Simulation summary

We ran G0W0 with the Bethe-Salpeter equation (from r²SCAN) on Cs₂KBP₂ (space group R3̄m, No. 166) (remark: estimated for the indirect exciton, with the direct one at 2.72 eV) and found that its calculated optical gap by G0W0 and the Bethe-Salpeter equation is 2.52 eV. We ran HSE06+D3 on Nb₄O₅I₈ (space group C2, No. 5) and found that its volume is 26 Å³/atom. We ran the learned potential PET-OMATPES, at its own relaxed structure and not DFT's on Gd8Ru4I3 (space group R-3m) and found that its volume, as a learned potential alone relaxes it is 30.02 Å³ per atom, its formation energy, as a learned potential alone relaxes it is -0.561 eV per atom and its energy above rivals, as a learned potential alone relaxes it is 127 meV per atom. We ran r2SCAN on LiYTl (space group P6₃/mmc, No. 194) and found that its volume is 24 Å³/atom. When Cs2RbIrO6 (space group Fm-3m) is calculated with r2SCAN, the volume is 19 Å³/atom. We ran GW (G0W0@r²SCAN) on Lu₂Be₂SiO₇ (space group P4̄2₁m, No. 113) and found that its calculated band gap is 7.8 eV. When K2MgH4 (space group I4/mmm) is calculated with r2SCAN, the bulk modulus is 24 GPa. When Na₂NiSn₂O₆ (space group C2/m, No. 12) is calculated with r²SCAN+U, the energy of formation is -1.8 eV/atom. When PbSnS2 (space group R-3m) is calculated with HSEsol, the net moment is 0.0 μB/atom. We ran r2SCAN on Li2CN2 (space group I4/mmm) and found that its energy of formation is -0.8 eV/atom. We ran HSE06 on CsGeICl₂ (space group Cm, No. 8) and found that its calculated least direct gap is 2.38 eV, its density is 3.31 g/cm³ and its energy above competing phases is 12 meV/atom. When Mg₂ZrSe₄ (space group Cmmm, No. 65) is calculated with r2SCAN, the net moment is 0.0 μB/atom. We ran r2SCAN on PrAgBi₂ (space group P4/nmm, No. 129) and found that its volume is 28 Å³/atom. We ran r²SCAN+D4 on ordered LuCuSe₁.₅S₀.₅ (space group P2₁, No. 4) and found that its calculated band gap is 1.3 eV. We ran r2SCAN on Cr₂MnFeP₄ (space group Cc, No. 9) and found that its volume is 12 Å³/atom. When CsCu2Cl3 (space group Cmcm) is calculated with HSE06, the calculated band gap is 3.6 eV. Experiment gives CsCu2Cl3 (Cmcm) an optical gap of 4.33 eV (film, 90 K, optical absorption).